{"formula": "Sr₃Hf₂NbO₉ (strontium hafnium niobium oxide)", "sg": "P-3m1", "xc": "DFT (PBEsol)", "ρ [g/cm3]": 7.036, "average nearest-neighbor distance [Å]": 2.190, "cell parameter a [Å]": 5.757, "unit-cell parameter c [Å]": 7.045, "Nb-site bond length averaged over the 6 nearest neighbours [Å]": 2.005}
{"formula": "BaSrNiWO6", "sg": "F-43m", "case": "+1.6% uniaxial strain along [001]", "xc": "r2SCAN meta-GGA", "ρ [g/cm3]": 7.291, "average nearest-neighbor distance [Å]": 2.118, "min. Sr–1NN distance [Å]": 2.813, "d_max from Sr to its first coordination shell [Å]": 2.842, "mean lateral strain ε_lat [%]": -0.468}
{"formula": "InAl₂PAs₂", "sg": "Imm2", "xc": "DFT (PBE)", "ρ [g/cm3]": 3.970, "average nearest-neighbor distance [Å]": 2.445, "cell parameter a [Å]": 4.108, "b lattice parameter [Å]": 12.26, "unit-cell parameter c [Å]": 5.805, "In-site bond length averaged over the 4 nearest neighbours [Å]": 2.619}
{"formula": "Mg₂CaHgS₄ (magnesium calcium mercury sulfide)", "sg": "R3m", "xc": "DFT (PBE)", "ρ [g/cm3]": 4.282, "average nearest-neighbor distance [Å]": 2.701, "cell parameter a [Å]": 3.862, "unit-cell parameter c [Å]": 37.60, "mean first-shell distance ⟨R⟩ for the S site [Å]": 2.719}
{"formula": "Mg₃Zn₂S₃Se₂", "sg": "R3m", "xc": "DFT (PBEsol)", "ρ [g/cm3]": 3.375, "average nearest-neighbor distance [Å]": 2.396, "cell parameter a [Å]": 3.996, "unit-cell parameter c [Å]": 48.87, "Mg-site bond length averaged over the 4 nearest neighbours [Å]": 2.463}
{"formula": "intermetallic ErNi₄In", "sg": "F-43m", "xc": "DFT (PBEsol)", "ρ [g/cm3]": 10.35, "average nearest-neighbor distance [Å]": 2.578, "cell parameter a [Å]": 6.921, "In-site bond length averaged over the 16 nearest neighbours [Å]": 2.900, "experiment": "a = 6.996 Å (MgCu4Sn type)"}
{"formula": "Ga₄Sb₃Bi", "sg": "P1", "case": "ordered Cm structure with 42% unlike-atom pairs", "xc": "DFT (PBEsol)", "ρ [g/cm3]": 6.049, "average nearest-neighbor distance [Å]": 2.657}
{"formula": "SrHfO3", "sg": "Cmcm", "xc": "DFT (PBEsol)", "ρ [g/cm3]": 7.760, "average nearest-neighbor distance [Å]": 2.171, "cell parameter a [Å]": 8.081, "b lattice parameter [Å]": 8.185, "unit-cell parameter c [Å]": 8.129, "smallest separation between any hafnium atom and another atom [Å]": 2.065, "experiment": "SrHfO3 (orthorhombic perovskite, Pnma): density 7.6 g/cm³"}
{"formula": "Y₂GeSiO₇", "sg": "C2/m", "case": "ordered C2/m structure with 0% unlike-atom pairs", "xc": "DFT (PBEsol)", "ρ [g/cm3]": 4.379, "average nearest-neighbor distance [Å]": 1.789, "cell parameter a [Å]": 10.68, "b lattice parameter [Å]": 9.035, "unit-cell parameter c [Å]": 6.917, "angle β between the conventional lattice vectors a and c [°]": 117.5}
{"formula": "rock salt MgS", "case": "-0.5% uniaxial strain parallel to [001]", "xc": "DFT (PBEsol)", "ρ [g/cm3]": 2.704, "average nearest-neighbor distance [Å]": 2.576, "min. S–1NN distance [Å]": 2.576, "d_max from S to its first coordination shell [Å]": 2.592, "mean lateral strain ε_lat [%]": 0.107, "experiment": "unstrained MgS (cubic, Fm-3m): density 2.68 g/cm³ (theoretical density)"}
{"formula": "TiZrCrN₃ (titanium zirconium chromium nitride)", "sg": "I4mm", "xc": "DFT (PBE)", "ρ [g/cm3]": 6.187, "average nearest-neighbor distance [Å]": 2.055, "cell parameter a [Å]": 3.105, "unit-cell parameter c [Å]": 12.98, "Ti-site bond length averaged over the 6 nearest neighbours [Å]": 2.178}
{"formula": "intermetallic LiRuIn₂", "sg": "Fm-3m", "xc": "DFT (PBE)", "ρ [g/cm3]": 8.084, "average nearest-neighbor distance [Å]": 2.824, "cell parameter a [Å]": 6.522, "In-site bond length averaged over the 8 nearest neighbours [Å]": 2.824, "experiment": "a = 6.439 Å (diffraction)"}
{"formula": "H₂ZrMoO₆", "sg": "R-3", "xc": "DFT (PBE)", "ρ [g/cm3]": 5.101, "average nearest-neighbor distance [Å]": 1.573, "cell parameter a [Å]": 4.698, "unit-cell parameter c [Å]": 14.57, "Zr-site bond length averaged over the 6 nearest neighbours [Å]": 2.125}
{"formula": "TiWN₂ (titanium tungsten nitride)", "sg": "R-3m", "xc": "DFT (PBE)", "ρ [g/cm3]": 10.90, "average nearest-neighbor distance [Å]": 2.131, "cell parameter a [Å]": 3.007, "unit-cell parameter c [Å]": 15.15, "W-site bond length averaged over the 6 nearest neighbours [Å]": 2.179}
{"formula": "spinel ZnCr₂S₄", "sg": "Fd-3m", "case": "(001) in-plane biaxial strain of -0.8%", "xc": "DFT (PBE)", "ρ [g/cm3]": 3.948, "average nearest-neighbor distance [Å]": 2.361, "min. Cr–1NN distance [Å]": 2.399, "d_max from Cr to its first coordination shell [Å]": 2.409, "out-of-plane strain ε⊥ for the (001) orientation [%]": 0.799, "experiment": "unstrained ZnCr2S4 (kalininite, spinel, Fd-3m): density 4.045 g/cm³ (natural mineral with minor Cu, V and Sb, calculated from X-ray cell)"}
{"formula": "half-Heusler VRuSb", "xc": "DFT (PBE)", "ρ [g/cm3]": 8.265, "average nearest-neighbor distance [Å]": 2.614, "cell parameter a [Å]": 6.037, "V-site bond length averaged over the 4 nearest neighbours [Å]": 2.614, "experiment": "a = 6.065 Å (experimental value quoted from Evers et al.)"}
{"formula": "Ru2FeTa", "sg": "Fm-3m", "xc": "DFT (PBEsol)", "ρ [g/cm3]": 12.82, "average nearest-neighbor distance [Å]": 2.643, "cell parameter a [Å]": 6.104, "Ta-site bond length averaged over the 8 nearest neighbours [Å]": 2.643}
{"formula": "intermetallic AuAlSn₂", "sg": "P-3m1", "xc": "DFT (PBEsol)", "ρ [g/cm3]": 8.434, "average nearest-neighbor distance [Å]": 2.734, "cell parameter a [Å]": 4.504, "unit-cell parameter c [Å]": 5.172, "Al-site bond length averaged over the 8 nearest neighbours [Å]": 2.842}
{"formula": "HfSi₄Ge₅", "sg": "Cm", "xc": "DFT (PBEsol)", "ρ [g/cm3]": 4.849, "average nearest-neighbor distance [Å]": 2.417, "cell parameter a [Å]": 6.821, "b lattice parameter [Å]": 3.938, "unit-cell parameter c [Å]": 16.83, "angle β between the conventional lattice vectors a and c [°]": 97.67}
{"formula": "Ge₅OSe₄", "sg": "I4/mmm", "xc": "DFT (PBEsol)", "ρ [g/cm3]": 5.759, "average nearest-neighbor distance [Å]": 2.504, "cell parameter a [Å]": 3.861, "unit-cell parameter c [Å]": 26.89, "mean first-shell distance ⟨R⟩ for the Ge site [Å]": 2.662}
{"formula": "ordered HgS₀.₅Se₀.₅", "sg": "P-4m2", "xc": "DFT (PBE)", "ρ [g/cm3]": 7.360, "average nearest-neighbor distance [Å]": 2.637, "cell parameter a [Å]": 4.339, "unit-cell parameter c [Å]": 6.139, "Hg-site bond length averaged over the 4 nearest neighbours [Å]": 2.658}
{"formula": "NbPI", "sg": "P-6m2", "xc": "PBE+D3(BJ)", "ρ [g/cm3]": 6.469, "average nearest-neighbor distance [Å]": 2.657, "cell parameter a [Å]": 3.547, "unit-cell parameter c [Å]": 11.82, "I-site bond length averaged over the 3 nearest neighbours [Å]": 2.814}
{"formula": "PbSnHfZrO6", "sg": "F-43m", "xc": "DFT (PBEsol)", "ρ [g/cm3]": 8.218, "average nearest-neighbor distance [Å]": 2.224, "cell parameter a [Å]": 8.238, "Zr-site bond length averaged over the 6 nearest neighbours [Å]": 2.069}
{"formula": "T1-phase NaNbO3", "sg": "Cmcm", "xc": "DFT (PBE)", "ρ [g/cm3]": 4.476, "average nearest-neighbor distance [Å]": 2.097, "cell parameter a [Å]": 7.814, "b lattice parameter [Å]": 7.890, "unit-cell parameter c [Å]": 7.891, "smallest separation between any niobium atom and another atom [Å]": 1.995, "experiment": "NaNbO3 (natroniobite): density 4.4 g/cm³ (natural mineral)"}
{"formula": "intermetallic Hf₃Ru₂", "sg": "P6₃/m", "xc": "r2SCAN meta-GGA", "ρ [g/cm3]": 12.50, "average nearest-neighbor distance [Å]": 2.613, "cell parameter a [Å]": 6.914, "unit-cell parameter c [Å]": 4.733, "Hf-site bond length averaged over the 13 nearest neighbours [Å]": 3.137}
{"formula": "Mg3STe2", "sg": "P3m1", "xc": "DFT (PBEsol)", "ρ [g/cm3]": 3.386, "average nearest-neighbor distance [Å]": 2.611, "cell parameter a [Å]": 4.353, "unit-cell parameter c [Å]": 10.76, "Mg-site bond length averaged over the 4 nearest neighbours [Å]": 2.681}
{"formula": "NbSTe", "sg": "P-3m1", "xc": "PBE+D3(BJ)", "ρ [g/cm3]": 6.484, "average nearest-neighbor distance [Å]": 2.633, "cell parameter a [Å]": 3.410, "unit-cell parameter c [Å]": 25.70, "Nb-site bond length averaged over the 6 nearest neighbours [Å]": 2.635}
{"formula": "ordered Sn₀.₅Ge₀.₅", "sg": "F-43m", "xc": "DFT (PBEsol)", "ρ [g/cm3]": 5.565, "average nearest-neighbor distance [Å]": 2.647, "cell parameter a [Å]": 6.113, "smallest separation between any tin atom and another atom [Å]": 2.647}
{"formula": "Ni", "sg": "P6₃/mmc", "case": "starting from the P63/mmc structure", "xc": "DFT (PBEsol)", "ρ [g/cm3]": 9.389, "average nearest-neighbor distance [Å]": 2.445, "cell parameter a [Å]": 2.445, "unit-cell parameter c [Å]": 8.019, "smallest separation between any nickel atom and another atom [Å]": 2.445, "experiment": "Ni (fcc, Fm-3m): density 8.8 g/cm³ (293 K)"}
{"formula": "Mg5HgS6", "sg": "P3m1", "xc": "DFT (PBEsol)", "ρ [g/cm3]": 3.094, "average nearest-neighbor distance [Å]": 2.458, "cell parameter a [Å]": 4.052, "unit-cell parameter c [Å]": 19.42, "Mg-site bond length averaged over the 4 nearest neighbours [Å]": 2.453}
{"formula": "ordered Ga₀.₅Al₀.₅P", "sg": "Cm", "xc": "r2SCAN meta-GGA", "ρ [g/cm3]": 3.231, "average nearest-neighbor distance [Å]": 2.362, "cell parameter a [Å]": 20.01, "b lattice parameter [Å]": 3.854, "unit-cell parameter c [Å]": 6.345, "angle β between the conventional lattice vectors a and c [°]": 90.00}
{"formula": "SrPd2As2", "sg": "I4/mmm", "xc": "r2SCAN meta-GGA", "ρ [g/cm3]": 7.501, "average nearest-neighbor distance [Å]": 2.716, "cell parameter a [Å]": 4.396, "unit-cell parameter c [Å]": 10.32, "As-site bond length averaged over the 5 nearest neighbours [Å]": 2.555, "experiment": "a = 4.383, c = 10.179 Å"}